Task: estimate the r²SCAN result for a neutral lithium antisite on the titanium site in LiTiO2 (space group I41/amd) (32-atom host supercell).
Answer: electronic density of states near the Fermi level (within about 0.4 eV) 0.264 states/eV per atom

Task: estimate the PBE result for a neutral interstitial nitrogen atom in L12 ScPt3 (32-atom host supercell).
Answer: electronic density of states near the Fermi level (within about 0.4 eV) 0.505 states/eV per atom

Q: What does r²SCAN+SOC give for Ga2SbBi (space group R3m) (remark: doubtful)?
A: The electronic density of states near the Fermi level (within about 0.4 eV) is 0.075 states/eV per atom.

Task: estimate the r²SCAN result for an indium-for-molybdenum substitution (site 2 of 2) in W2MoN3 (space group P3m1) (1/8 substitution).
Answer: electronic density of states near the Fermi level (within about 0.4 eV) 0.589 states/eV per atom

Q: What does r²SCAN give for antimony at a substitutional site in rhombohedral Bi (space group R-3m) (3.12% Sb-doped)?
A: The electronic density of states near the Fermi level (within about 0.4 eV) is 0.170 states/eV per atom.

Task: estimate the PBEsol result for a neutral missing barium atom (next to 8 Ba) in ordered Ba0.75Sr0.25 (space group Fm-3m) (32-atom host supercell).
Answer: electronic density of states near the Fermi level (within about 0.4 eV) 1.483 states/eV per atom

Q: What does LDA give for a chlorine-for-sulfur substitution in HfSTe (space group P-6m2) (1/8 substitution)?
A: The electronic density of states near the Fermi level (within about 0.4 eV) is 0.605 states/eV per atom.

Task: estimate the PBE+D3(BJ) result for a tantalum-for-hafnium substitution in HfZrSe2Te2 (space group P3m1) (1/4 substitution).
Answer: electronic density of states near the Fermi level (within about 0.4 eV) 0.312 states/eV per atom

Q: What does PBEsol give for orthorhombic NiGe (space group Pnma)?
A: The electronic density of states near the Fermi level (within about 0.4 eV) is 0.341 states/eV per atom.

Task: estimate the PBEsol result for TiVSiGe (space group Pm) (under -0.8% of biaxial strain in the (010) plane (on the ordered crystal's own axes)).
Answer: electronic density of states near the Fermi level (within about 0.4 eV) 0.692 states/eV per atom

Task: estimate the LDA result for a neutral missing iron atom in Fe2Ni (space group I4/mmm) (-0.5% biaxial strain in the (001) plane, 27-atom supercell).
Answer: electronic density of states near the Fermi level (within about 0.4 eV) 1.335 states/eV per atom, spin polarization around the Fermi energy 8.89 %, total spin moment m_s of the cell 39.53 Bohr magnetons and maximum local spin moment 2.272 Bohr magnetons

Task: estimate the PBE result for Fe3Sn (space group Fm-3m).
Answer: electronic density of states near the Fermi level (within about 0.4 eV) 0.866 states/eV per atom, spin polarization around the Fermi energy -35.83 % and maximum local spin moment 2.510 Bohr magnetons
In the lab, Fe3Sn (P63/mmc) shows an ordered moment of 2.2 μB (for Fe, saturation magnetisation).

Q: What does PBEsol give for PdNiSi4 (space group R-3m)?
A: The electronic density of states near the Fermi level (within about 0.4 eV) is 0.320 states/eV per atom.

Q: What does LDA give for TiC (space group P63/mmc)?
A: The electronic density of states near the Fermi level (within about 0.4 eV) is 0.143 states/eV per atom.

Q: What does PBEsol give for AuCuSn2 (space group P3m1) (remark: doubtful)?
A: The electronic density of states near the Fermi level (within about 0.4 eV) is 0.325 states/eV per atom.

Task: estimate the rev-vdW-DF2 result for HfWSn2Si4O16 (space group P-4m2).
Answer: electronic density of states near the Fermi level (within about 0.4 eV) 0.209 states/eV per atom